First-principles data

monoclinic BeN₃Br (space group #14) by r2SCAN+rVV10 -> volume 16.1 Å³/atom
A15 Mo₃Si (space group #223) by r²SCAN -> volume 14.6 Å³/atom; vs observed: volume = 14.58 Å³/atom (diffraction)
Ba2Nb5O8N (space group P4/mmm) by r²SCAN -> formation energy -2.66 eV/atom
rhombohedral SnLiP (space group #166) by r²SCAN -> electronic permittivity 10.55, lowest optical vibration 38 cm⁻¹, highest vibration at Γ, with the longitudinal shift 330 cm⁻¹, frequency of Li in step with its own copies 182 cm⁻¹
cubic InCdMg₂ (space group #225) by r²SCAN -> net magnetic moment 0.00 μB/atom
trigonal In₂Tl₂SeS₃ (space group #164) by r2SCAN+rVV10 -> volume 24.5 Å³/atom
α-TiNBr (space group #59) by r2SCAN+rVV10 -> volume 18.2 Å³/atom; vs observed: volume = 18.26 Å³/atom (diffraction)
ilmenite TiCdO₃ (space group #148) by r2SCAN with independent particles and HSE06's gap, where absorption reaches 1 per μm (remark: by direct transitions alone, 0.10 eV above the indirect gap) -> photon energy at which absorption reaches 1 per μm 4.76 eV
tetragonal CdPt₅P (space group #123) by GGA-PBEsol -> resistivity at 300 K of a square wire 8 nm wide 31.0 μΩ cm
monoclinic MnF₃ (space group #15) by r2SCAN+U -> bulk modulus 26 GPa
tetragonal RhLaP (space group #109) by GGA-PBEsol -> phonon-limited resistivity at 300 K 81.9 μΩ cm
LiYS2 (space group P-3m1) by r²SCAN -> density 3.19 g/cm³, energy above competing phases 59 meV/atom, cohesive energy 4.97 eV/atom
tetragonal In₂SeS (space group #129) by r2SCAN+rVV10 -> formation energy -0.64 eV/atom
tetragonal PtZn₄O₅ (space group #131) by r²SCAN -> net magnetic moment 0.00 μB/atom
LaLuO2Te (space group P4/nmm), temperature: 300 by Boltzmann equation in PET-MAD, on a structure that the potential relaxed and DFT didn't -> mean lattice thermal conductivity at 300 K by the Boltzmann equation in a learned potential 7.11 W/(m K), lattice thermal conductivity in its best direction at 300 K by the Boltzmann equation in a learned potential 9.86 W/(m K), lattice thermal conductivity in its worst direction at 300 K by the Boltzmann equation in a learned potential 1.62 W/(m K), ratio of the best direction's lattice thermal conductivity to the worst's at 300 K by the Boltzmann equation in a learned potential 6.10, mean lattice thermal conductivity with one isotope of each element at 300 K by the Boltzmann equation in a learned potential 7.23 W/(m K), mean width of the phonons, as a share of their frequency, at 300 K by the Boltzmann equation in a learned potential 1.3 %
tetragonal BeSi₃P₂ (space group #119) by r²SCAN -> net magnetic moment 0.00 μB/atom
LaMg2Si2 (space group I4/mmm), element: La by PBEsol, harmonic -> root-mean-square displacement of La along one axis at 298 K by PBEsol 0.081 Å
hexagonal BeCsB₃N₄ (space group #194) by r²SCAN -> formation energy -1.24 eV/atom
rhombohedral CuI (space group #166) by r2SCAN+D4 -> density 5.97 g/cm³, energy above competing phases 19 meV/atom; vs observed: CuI (zincblende, F-43m): density = 5.667 g/cm³
Ba2MgMoN4 (space group I-4) by r²SCAN -> theoretical Kane energy of the transition across the least direct gap 0.72 eV
hexagonal CdNa₆Te₄ (space group #186) by r2SCAN, of the electrons alone, at long wavelengths -> birefringence 0.050, refractive index 2.147
LiAlSe2 (space group P3m1) by GGA-PBE -> density 3.17 g/cm³, energy above competing phases 147 meV/atom, cohesive energy 3.52 eV/atom
trigonal NaSiC₂ (space group #164) by r²SCAN -> density 1.76 g/cm³, energy above competing phases 488 meV/atom, cohesive energy 4.91 eV/atom
rhombohedral ScCsSe₂ (space group #166), gap: own, wavelength: 589, thickness: 500 by r2SCAN+rVV10 with independent particles and r2SCAN+rVV10's gap, at long wavelengths -> long-wave refractive index by independent particles 2.54, long-wave birefringence by independent particles 0.134